Calculated properties

| compound | symmetry | case | functional | remark | result | lab value |
|---|---|---|---|---|---|---|
| rutile germanium(IV) oxide | - | - | DFT (PBEsol) | without LO-TO splitting | highest-frequency Γ mode without LO–TO splitting 834 1/cm | highest zone-centre phonon 873 cm⁻¹ (rutile-type, 300 K, micro-Raman spectroscopy) |
| GaAl2Sb3 | P3m1 | - | DFT (PBEsol) | - | cell volume per atom 29.1 Å^3/atom | - |
| LaBiFe2O6 | R3 | -1.6% biaxial strain in the (0001) plane | DFT (PBEsol) | doubtful: the cells may be in different spin or electronic states, so their differences needn't come from the stated change | cell volume per atom 11.2 Å^3/atom | - |
| SrPbZr$_{2}$O$_{6}$ | P4/mmm, tetragonal | - | DFT (PBEsol) | doubtful | directionally averaged hole effective mass (harmonic mean) 1.744 m_0 | - |
| cubic disilver oxide | - | - | PET-OMat-S (machine-learned potential) | - | lowest zone-center optical phonon frequency (negative if imaginary) 29.22 1/cm | - |
| PbSn$_{4}$Te$_{5}$ | I4/mmm, tetragonal | [100] axis strained uniaxially by +3% | PET-MAD-S 1.6 (machine-learned potential) | - | E(ε) − E(0) 3.313 meV/atom; applied uniaxial stress (σ > 0 for tension) 1.083 GPa | - |
| ZnSiCl$_{6}$ | P3, trigonal | - | revTPSS | doubtful: it includes the strain energy of another functional's geometry | relative energy vs. R$\bar{3}$ ordering 8.319 meV/atom | - |
| CoNi$_{3}$Al$_{4}$ | R$\bar{3}$m, rhombohedral | (0001) biaxial strain, ε$_{∥}$ = +3%, ε$_{⊥}$ = 0 | DFT (PBEsol) | - | density of states N(E) averaged over approximately E$_{F}$ ± 0.2 eV 0.527 states/eV per atom; E(ε) − E(0) 26.11 meV/atom; mean in-plane stress (negative in compression) 11.34 GPa | - |
| ordered WS$_{1.5}$Se$_{0.5}$ | P3m1, trigonal | - | PBE0@PBE | - | calculated bandgap energy 1.91 eV | - |
| ordered Ge$_{0.25}$Si$_{0.75}$C | Cm, monoclinic | - | DFT (r2SCAN) | doubtful: it includes the strain energy of another functional's geometry | ΔE$_{f}$ -0.18 eV per atom | - |
| alpha-anhydrous magnesium chloride | R$\bar{3}$m, rhombohedral | -1.2% equibiaxial strain in (0001) | PBE+D2 | - | cell volume per atom 22.4 Å^3/atom | unstrained MgCl2 (R-3m): volume 21.88 Å³/atom (diffraction) |
| GaAlN2 | P3m1 | - | WC | - | calculated bandgap energy 2.87 eV | - |
| Pb$_{3}$VO$_{4}$F$_{3}$ | R3, rhombohedral | - | DFT (r2SCAN) | - | maximum site-projected spin moment 0.000 μB | - |
| NaCuSe | P4/nmm, tetragonal | - | DFT (PBEsol) | - | ΔE$_{f}$ -0.58 eV per atom | - |
| Sc$_{2}$ZrGeO$_{7}$ | Cmc2$_{1}$, orthorhombic | - | DFT (PBE) | - | ΔE$_{f}$ -2.78 eV per atom | - |
| CsNaMnH6 | F-43m | - | PET-OMat-S+D3(BJ) (machine-learned potential) | - | cell volume per atom 16.0 Å^3/atom | - |